Computed values

compound & symmetry & case & functional & remark & result & measured \\
\hline
wurtzite GaP & - & - & GGA-PBE & - & density 4.008 g/cm³; mean distance to the nearest neighbour 2.381 Å; lattice constant a 3.881 Å; lattice constant c 6.396 Å; mean distance from the P site to its 4 nearest neighbours 2.384 Å & GaP (P63mc): a = 3.839, c = 6.34 Å (nanostructure, powder X-ray diffraction); GaP (cubic -43m, F-43m): density = 4130 kg/m³, or 4.13 g/cm³ \\
antifluorite Li2Se & - & - & RPBE & - & volume 18.9 Å³ per atom & volume = 18.05 Å³/atom (diffraction) \\
Zr2RhAuSn2 & R3m, #160 & - & MACE-MPA-0 (machine-learned potential) & - & bulk modulus 117 GPa & - \\
FeCoPtNi & Pmmm, #47 & - & DFT-LDA & - & density of states within about 0.2 eV of the Fermi level 0.771 states/eV per atom; mean Fermi velocity 3.479 10⁵ m/s; spin polarisation near the Fermi level -29.31 %; largest spin moment on one atom 2.706 μB & - \\
NiF2 & - & 2D sheet & TPSS & - & net moment 0.67 μB per atom & - \\
Be3ZnS3Se & R3m & - & GGA-PBEsol & - & energy of formation -0.91 eV per atom & - \\
InBP2 & P-6m2 & on the lattice of GaBP2 & rVV10 & - & calculated band gap 0.00 eV & - \\
TiAl & P2/m, #10 & - & GGA-PBEsol & - & energy of formation -0.33 eV per atom & TiAl (P4/mmm): formation enthalpy = -72.81 kJ/mol \\
Li5CdAg6Sn4 & Fmm2 & -2% uniaxial strain along [001] & GGA-PBE & - & density of states within about 0.4 eV of the Fermi level 0.275 states/eV per atom; energy relative to the unstrained cell 1.440 meV/atom; uniaxial stress, positive in tension -1.177 GPa & - \\
Ba2ScTaO6 & Amm2 & - & MS2 & - & calculated smallest direct gap 1.913 eV & Ba2ScTaO6 (Fm-3m): band gap = 4.66 eV (powder, diffuse reflectance) \\
MgRuP2 & R3m, #160 & - & DFT-LDA & - & calculated band gap 0.00 eV & - \\
Zr2TiSiO8 & Cmmm, #65 & -1% uniaxial strain along [100] & GGA-PBE & - & lattice constant a 6.491 Å; lattice constant b 6.646 Å; lattice constant c 6.171 Å; density 4.820 g/cm³; mean distance to the nearest neighbour 1.896 Å; shortest distance from Si to its first shell of neighbours 1.807 Å & - \\
WC-type VC & - & - & WC & without LO-TO splitting & top optical phonon 529 cm⁻¹ & - \\
GdCr2Cu4Ge6 & Cmm2 & - & PBE+U & - & net moment 0.52 μB per atom & - \\
TlAuP2 & R3m & - & r²SCAN & - & density of states within about 0.2 eV of the Fermi level 0.583 states/eV per atom; mean Fermi velocity 6.097 10⁵ m/s & - \\
ordered NiGe0.375Si0.625 & Cm, #8 & -1.6% uniaxial strain along [010] & GGA-PBEsol & - & calculated band gap 0.00 eV & - \\
NbP & P-6m2 & on the lattice of MoP & GGA-PBEsol & without LO-TO splitting & top optical phonon 430 cm⁻¹ & unstrained NbP (non-centrosymmetric body-centred tetragonal (NbAs type), I41md): highest zone-centre phonon = 389.2 cm⁻¹ (single crystal, 300 K, polarized micro-Raman) \\
Sc4Mn7Al & P-3m1, #164 & -2% uniaxial strain along [11-20] & r²SCAN & - & density of states within about 0.4 eV of the Fermi level 1.013 states/eV per atom; energy relative to the unstrained cell 2.799 meV/atom; uniaxial stress, positive in tension -3.064 GPa & - \\
W3Ge2Si4 & Cm & +0.75% biaxial strain in the (001) plane & GGA-PBE & - & volume 14.4 Å³ per atom & - \\
zinc-blende TaN & - & - & SevenNet-l3i5 (machine-learned potential) & - & volume 13.5 Å³ per atom & TaN (P6/mmm): volume = 11.31 Å³/atom (diffraction) \\
Zr3Nb3C2N4 & P4mm & +3% biaxial strain in the (001) plane & GGA-PBE & - & lattice constant a 3.294 Å; lattice constant c 13.50 Å; density 7.169 g/cm³; mean distance to the nearest neighbour 2.222 Å; shortest distance from Zr to its first shell of neighbours 2.229 Å; longest distance from Zr to its first shell of neighbours 2.330 Å & - \\
WSSe & P-6m2 & - & DFT-LDA & - & volume 18.3 Å³ per atom & - \\
RuRh4Al5 & P4/m, #83 & - & BLYP & doubtful: it includes the strain energy of another functional's geometry & energy of formation -0.97 eV per atom & - \\
Ga2BiI & P3m1, #156 & - & rev-vdW-DF2 & doubtful: it includes the strain energy of another functional's geometry & energy of formation -0.14 eV per atom & - \\